Computed values

According to DD-RSH-CAM with spin-orbit coupling, Sr6HfO8 (Fm-3m) has a computed excess of the least direct gap over the band gap by DD-RSH-CAM of 0.00 eV.
At the r2SCAN+rVV10 level, the (1 0 -1) surface plane of Sr2SiS4 (P2_1) shows an ionization potential of 4.73 eV.
According to a fit to the RPA's screening (on r2SCAN's bands), CuAu-I ordered GaInAs2 has an inverse range of the screening of 1.18 Å⁻¹.
According to a photodiode's simulation (drift-diffusion, with HSE06's gap and AMSET on r2SCAN's bands), alpha-magnesium orthosilicate (remark: for evenly absorbed light, since the calculation absorbs none) has a photodiode bandwidth of 1.42 GHz and a saturation current density of 281.9 A/cm².
According to ensemble Monte Carlo (on r2SCAN's valleys corrected by HSE06), ZrCuKSe3 (Cmcm) (remark: with imaginary phonons left out, with couplings borrowed from higher states, still rising where the simulation ends) has a maximum drift velocity of electrons of 0.62 10⁷ cm/s.
At the AMSET without the carriers' screening of phonons (r2SCAN's bands fitted to HSE06's, with spin-orbit coupling) level, AlZn2CuTe4 (I-42m) shows a Seebeck coefficient with 10¹⁹ electrons per cm³ at 900 K by AMSET of -292 μV/K and a rate at which polar phonons scatter electrons in the pure crystal at 900 K of 66.6 per ps.
According to r2SCAN, V3B4 (Immm) has a density of 5.49 g/cm³, an energy above competing phases of 6 meV/atom and a states at Fermi level of 0.38 per eV per atom. As measured, it has a density of 5.427 g/cm³ (X-ray density).
According to AMSET (on HSE06's bands), NaSbP2S6 (P21) has a mobility of electrons in the photodiode of 1.9 cm²/(V s) and a mobility of holes in the photodiode of 3.3 cm²/(V s).
According to r2SCAN, Ti3AlN2 (P6_3/mmc) has a lowest plasma frequency of any direction of 2.34 eV, a highest plasma frequency of any direction of 2.85 eV, a plasma frequency along a of 2.85 eV, a plasma frequency along b of 2.85 eV, a plasma frequency along c of 2.34 eV and a root-mean-square Fermi velocity of 2.59 10⁵ m/s.
At the r2SCAN level, the (1 3 1) surface plane of AlFe14Mn (Cmmm) shows a surface energy of 2.47 J/m2.
According to r2SCAN+rVV10, Mg4Te3Se (P-4m2) has a density of 3.70 g/cm³, an energy above competing phases of 19 meV/atom and a cohesive energy of 3.31 eV/atom.
According to derived from AMSET without the carriers' screening of phonons (r2SCAN's bands fitted to HSE06's, with spin-orbit coupling), and from the phonons' Boltzmann equation (r2SCAN+rVV10), Ga4SrSe7 (Pmn2_1) has a peak figure of merit with holes at 900 K for the lattice scaled from 300 K of 0.455.
According to HSE06, half-Heusler SnNiTh has a computed least direct gap of 0.62 eV.
At the r2SCAN level, the (10-10) surface plane of ZrY4Si3 (P-31m) shows a surface energy of 1.37 J/m2.
At the r2SCAN+rVV10 level, alpha-alumina (R-3c) shows a volume of 8.5 Å³/atom. Experiment gives it a volume of 8.49 Å³/atom (298 K, diffraction).
According to AMSET without the carriers' screening of phonons (r2SCAN's bands fitted to HSE06's, with spin-orbit coupling), double perovskite lanthanum magnesium titanate has a mobility of holes at 300 K by AMSET of 9 cm²/(V s), a peak power factor with holes at 300 K by AMSET of 4.0 μW/(cm K²), a Seebeck coefficient with 10¹⁹ holes per cm³ at 300 K by AMSET of 374 μV/K, a peak figure of merit with holes at 300 K for an assumed lattice of 0.11, a mobility of holes at 300 K by AMSET along the second-best axis of 6 cm²/(V s) and a rate at which polar phonons scatter holes in the pure crystal at 300 K of 85.9 per ps.
At the r2SCAN+U level, Cd6MnO8 (Fm-3m) (remark: without scattering by spins) shows a lattice thermal conductivity along a at 300 K by the Boltzmann equation in r2SCAN+U of 5.03 W/(m K), a lattice thermal conductivity along b at 300 K by the Boltzmann equation in r2SCAN+U of 5.03 W/(m K), a lattice thermal conductivity along c at 300 K by the Boltzmann equation in r2SCAN+U of 5.03 W/(m K), a lattice thermal conductivity in its best direction at 300 K by the Boltzmann equation in r2SCAN+U of 5.03 W/(m K) and a mean lattice thermal conductivity with one isotope of each element at 300 K by the Boltzmann equation in r2SCAN+U of 5.09 W/(m K).
At the r2SCAN level, zinc-blende aluminum phosphide shows a formation energy of -0.75 eV/atom. In the lab, AlP (F-43m) shows a formation enthalpy of -167 kJ/mol (zinc blende, 298 K).
According to r2SCAN, Sc6Co5 (Immm) has a largest atomic moment of 1.21 μB, a magnetisation of 0.00 T, a size of the spin polarisation at Fermi level of 0.00 % and a lead of parallel spins over the best other order of -45 meV per magnetic atom.
At the r2SCAN level, Sc2YO4 (Cmcm) shows a resistivity at 300 K of 56.9 μΩ cm.
According to r2SCAN+rVV10, In2PbS4 (Pnma) has a shear modulus of 29 GPa and a Young's modulus of 77 GPa.
According to r2SCAN+U, Li4Ni3Ti3Sb2O16 (C2/m) has a volume of 10.8 Å³/atom.
According to PBEsol, CrB-type LaGa (Cmcm) (wavelength: 633, thickness: 10) has a least plasma energy over polarisations of 2.54 eV, a ratio of the second-greatest to the greatest of the three principal plasma energies of 0.88, a reflectance at 633 nm of 59 %, a plasmonic quality −ε1/ε2 at 633 nm of 0.03, a lightness L* of 83 and a redness a* of -5.
According to PBE0, Nb2Mg3O8 (Cmce) has a computed band gap of 7.03 eV.